Simulation summary

* SrPdFeAs2 (F222): GGA-PBEsol longest distance from Sr to its first shell of neighbours 3.480 Å
* Fe3GeO4 (I-42m), on the lattice of Cu3GeO4: r²SCAN density of states within about 0.2 eV of the Fermi level 0.475 states/eV per atom, spin polarisation near the Fermi level -88.01 %, largest spin moment on one atom 3.355 μB
* AlInIr₄Mn₂ (P4/mmm): rVV10 (remark: doubtful) magnetocrystalline anisotropy (positive for an easy axis) 1.377 meV/atom, magnetocrystalline anisotropy per volume (positive for an easy axis) 14.65 MJ/m³
* SnMoSeTe3 (P-6m2): HSE06 computed band gap 0.0 eV
* MgSSe₄Zn₄ (I-4m2), using the CdZn₄SSe₄ cell parameters: GGA-PBEsol bulk modulus 59 GPa
* VSi2 (Pnma): HSE06 density of states within about 0.4 eV of the Fermi level 0.433 states/eV per atom
* AgC₂N₃ (Pnma), under an applied pressure of 2 GPa: PET-MAD-S 1.6 (machine-learned potential) volume 13 Å³/atom; vs measured: AgC2N3 (Pnma) at ambient pressure: volume = 14.53 Å³/atom (diffraction)
* Ge2N2O (Cmc21): GGA-PBEsol computed band gap 2.7 eV